Task: estimate the GGA-PBEsol result for wurtzite InP in P63mc.
Answer: volume per atom 25 Å³/atom
Experimentally, InP (F-43m) has a volume of 25.27 Å³/atom (diffraction).

Task: estimate the GGA-PBEsol result for GaScO3 in No. 167.
Answer: volume per atom 12 Å³/atom

Task: estimate the optB88-vdW result for LaPd2Sb2 in No. 129 (+0.5% biaxial strain in the (100) plane).
Answer: volume per atom 24 Å³/atom

Q: What does r²SCAN give for CaSrSn2Se6 in Imm2?
A: The volume per atom is 28 Å³/atom.